DFT results

According to optB88-vdW, ScPtPdIn (space group F-43m) has an electronic density of states near the Fermi level (within about 0.2 eV) of 0.492 states/eV per atom and a mean carrier speed at the Fermi energy of 6.565 10⁵ m/s.
According to PBEsol, tetragonal BaCaF4 (space group I41/amd) has a mean atomic volume of 16.2 Å^3/atom.
According to sX-LDA, cubic ScRhZn4 (space group F-43m) has a theoretical Eg^dir of 0.641 eV.
According to Stillinger-Weber (force field), CdHg3ZnSe5 (space group Imm2) (at 4 GPa) (remark: without LO-TO splitting) has a maximum zone-center phonon frequency (no LO-TO splitting) of 322 cm-1.
According to rVV10, SnGe2Se6 (space group C2/m) (on the lattice of SnPt2Se6) has a min. optical phonon freq. at Γ (imag. as negative) of 50.95 cm-1.
According to SevenNet-0 (machine-learned potential), TiNiGe (space group P-6m2) has a bulk modulus K of 185 GPa.
According to r2SCAN+D3(BJ)-ATM, rhombohedral Sr3TaVO8 (space group R3m) (at the lattice parameters of Sr3VAsO8) has a min. optical phonon freq. at Γ (imag. as negative) of -143.6 cm-1, a mean electronic dielectric constant ε∞ of 3.601, a long-wavelength refractive index n∞ averaged over polarisation directions of 1.898 and an extraordinary minus ordinary refractive index of 0.024.
According to r2SCAN+SOC, hexagonal Hf3Ru3BP2 (space group P-62m) has a theoretical band-gap energy of 0.00 eV.
At the MVS level, Ti2Ru4AgAl3 (space group P4mm) shows a theoretical band-gap energy of 0.00 eV.
According to PBEsol, rhombohedral MgCdZn3S5 (space group R3m) (-2% isotropic strain within the (0001) plane) has an E_strain of 6.764 meV atom⁻¹ and an avg. in-plane stress (+ = tension) of -2.645 GPa.
According to PBEsol, trigonal Zn3S2Te (space group P3m1) has a theoretical Eg^dir of 0.246 eV.
At the HISS level, MoCd4 (space group Im-3m) shows an elastic stiffness coefficient c44 of 34.63 GPa, a maximum site-projected spin moment of 3.276 Bohr magnetons, a ν (Hill average) of 0.306, a polycrystalline P-wave velocity of 3.239 km s⁻¹, a polycrystalline shear wave velocity of 1.712 km s⁻¹ and a Debye temperature derived from elastic moduli of 186.5 K.
At the HSE06 level, trigonal MgHgS2 (space group P3m1) (uniaxial strain ε = +1.5% along [1-100]) (remark: without LO-TO splitting) shows a maximum zone-center phonon frequency (no LO-TO splitting) of 358 cm-1.
At the MACE-MPA-0 (machine-learned potential) level, cubic CaYCu4 (space group F-43m) shows a min. optical phonon freq. at Γ (imag. as negative) of 88.85 cm-1.
At the r2SCAN+D3(BJ) level, tetragonal Ag2CdGeS4 (space group I-42m) (remark: doubtful: it includes the strain energy of another functional's geometry) shows a formation enthalpy of -0.46 eV/atom.
According to HSE06, monoclinic Cu2CdSiSe2Te2 (space group C2) has a mean atomic volume of 25.4 Å^3/atom.
According to PBEsol, tetragonal LuB2C2 (space group P4/mbm) has an e-ph resistivity at 300 K (I ∥ ab) of 15.65 uOhm cm, a phonon-limited resistivity along the c axis at 300 K of 16.71 uOhm cm, a λ of 0.455 and an electron mean free path at 300 K of 10.79 nm.
At the r2SCAN level, zircon DyVO4 shows a mean atomic volume of 13.3 Å^3/atom. As measured, it has a volume of 13.42 Å³/atom (diffraction).
According to M06-SX, tetragonal MgPtSi (space group P4/nmm) (at the lattice parameters of MgNiSi) has a theoretical band-gap energy of 0.00 eV. In the lab, unstrained MgPtSi (phase not stated) shows a band gap of 0 eV (a metal, no gap).
According to LDA, tetragonal MgPt2Al (space group I4/mmm) has an electronic density of states near the Fermi level (within about 0.2 eV) of 0.272 states/eV per atom and a mean carrier speed at the Fermi energy of 8.943 10⁵ m/s.
At the HSE06 level, orthorhombic Cu2SnS2Se (space group Imm2) shows a theoretical band-gap energy of 0.58 eV.
According to PBEsol, orthorhombic Y2PtAl (space group Amm2) has a bulk modulus K of 84 GPa.
According to rev-vdW-DF2, tetragonal Au3GeS4 (space group I-42m) has a mean atomic volume of 22.3 Å^3/atom.
According to HSE06, B1 TiC has an electronic density of states near the Fermi level (within about 0.4 eV) of 0.101 states/eV per atom and a maximum phonon frequency at Γ (simulation cell) of 677.6 cm-1.